Computed values

BiInRb2Br4Cl2 (space group P1, no. 1) | r2SCAN | volume: 38.3 Å³/atom
Ag2Pd2Sr7 (space group Imm2, no. 44), neutral vacant silver site (7-fold site), 33-atom supercell, elemental reference states | r²SCAN+SOC (remark: doubtful: it includes the strain energy of another functional's geometry) | energy of formation: 0.50 eV
(1 1 0)-oriented AlRh4 surface (space group I4/m, no. 87), 12.6 Å thick film | PBEsol | WF: 4.86 eV
Ru2YbGe2 (space group I4/mmm, no. 139) | LDA | DOS within ~0.4 eV of E_F: 0.550 states/eV per atom
(11-20)-oriented CdMgSeTe surface (space group R3m, no. 160), 8.8 Å thick film | r²SCAN+D3(BJ)-ATM | ionization potential: 5.91 eV
Al3Ga2As5 (space group Cm, no. 8) | PET-OMAD-S (machine-learned potential) (remark: without LO-TO splitting) | highest Γ-point phonon frequency: 356 cm-1
(1 0 0)-oriented NbLaPO surface (space group P4/nmm, no. 129), 10.0 Å thick film | PBEsol | specific surface energy: 1.55 J/m2
Li4NpO5 (space group I4/m) | HSE06 (remark: doubtful) | calculated maximum gap around the Fermi energy: 3.884 eV
Pd4Sr2GeAs3 (space group P-4m2, no. 115), neutral vacant strontium site, supercell of 30 atoms | HSE06 | DOS within ~0.4 eV of E_F: 0.418 states/eV per atom
(1 0 0)-oriented PtCaGe surface (space group Imm2, no. 44), 8.6 Å thick film | r2SCAN | specific surface energy: 1.14 J/m2
(1 0 0)-oriented SnPd2La2 surface (space group P4/mbm, no. 127), 11.7 Å thick film | SevenNet-l3i5 (machine-learned potential) | specific surface energy: 0.81 J/m2
IrSF (space group R3m, no. 160), iodine on the sulfur site, 1 of 16 replaced | LDA (remark: doubtful: the moment doesn't fit the electron count, so bands are partly filled on this k-mesh) | total magnetization of the cell: 0.848 μ_B | maximum atom-resolved spin moment: 0.119 μ_B
Zr4InSiC2 (space group P-6m2), neutral In vacancy, 32-atom cell | r2SCAN | average displacement of first-nearest-neighbor atoms away from the defect site: -0.003 Å | largest displacement magnitude among host-lattice atoms: 0.034 Å
Ni4Sr2GeSi (space group P-3m1, no. 164) | r2SCAN | DOS within ~0.4 eV of E_F: 0.568 states/eV per atom
(0 1 0)-oriented Ni4Fe3 surface (space group Immm, no. 71), 8.8 Å thick film | LDA | net magnetic moment μ: 1.55 μ_B/atom
U2N2Te (space group P-3m1), neutral U vacancy, 30-atom cell | PBEsol | average displacement of first-nearest-neighbor atoms away from the defect site: 0.291 Å | largest displacement magnitude among host-lattice atoms: 0.319 Å
CsCl-type AuSc | HSE06 | DOS within ~0.4 eV of E_F: 0.504 states/eV per atom
GaNiMgSr (space group R3m, no. 160) | r2SCAN | DOS within ~0.2 eV of E_F: 0.510 states/eV per atom | average Fermi velocity: 5.386 10⁵ m/s
(0 0 1)-oriented WTi3 surface (space group Cmcm, no. 63), 6.6 Å thick film | PBEsol | specific surface energy: 2.23 J/m2
(0 0 1)-oriented Pt3Ti2 surface (space group Cmcm, no. 63), 6.9 Å thick film | PET-MAD-S 1.6 (machine-learned potential) | specific surface energy: 1.57 J/m2
PdKRbC2 (space group P3m1, no. 156), boron on the carbon site (site 2 of 2), 1 of 12 replaced | LDA (remark: doubtful) | total magnetization of the cell: 1 μ_B | maximum atom-resolved spin moment: 0.302 μ_B
kotulskite (PdTe) | PET-MAD-S 1.6 (machine-learned potential) | volume: 21.9 Å³/atom; vs expt.: volume 21.17 Å³/atom (diffraction)
CoNbP (space group P31m, no. 157), neutral vacant cobalt site, 27-atom supercell, elemental reference states | r2SCAN | energy of formation: 1.03 eV
Cd3SnSe4 (space group I-42m), (100) surface, 9.4 Å film | HSE06 | calculated smallest valence-to-conduction band gap at the same k-point: 0.566 eV
(1 1 0)-oriented PaO2 surface (space group Fm-3m, no. 225), 9.5 Å thick film | r2SCAN | WF: 2.13 eV
PtSnTi2S8 (space group P3m1, no. 156) | r²SCAN0 | calculated maximum gap around the Fermi energy: 1.788 eV | calculated occupied-unoccupied gap: 1.788 eV
Ni2Pt3Co3 (space group Immm, no. 71) | PBEsol | net magnetic moment μ: 1.01 μ_B/atom
IrLaAs2, (11-20) thin film, thickness ≈ 10 Å, indices referred to the ordered cell, Y substituted for the outermost La | HISS | calculated energy band gap: 0.00 eV
Ta3TiVC5 (space group R3m), Hf substituting for Ta (site 3 of 3), 1 in 12 | r²SCAN+SOC (remark: doubtful: the cells may differ in a second way, such as a distortion that only some of them made, so their differences needn't come from the stated change) | ΔE_sub: -0.79 eV
Ba3ScZr2O9 (space group P-3m1) | r2SCAN | DOS within ~0.4 eV of E_F: 0.603 states/eV per atom
Ta2Cr2C3 (space group P-1, no. 2) | HSE06 | DOS within ~0.4 eV of E_F: 0.329 states/eV per atom
AlCsH2 (space group Cmcm, no. 63) | PET-OMat-S+D3(BJ) (machine-learned potential) | lowest zone-centre optic mode frequency (negative when imaginary): 53.13 cm-1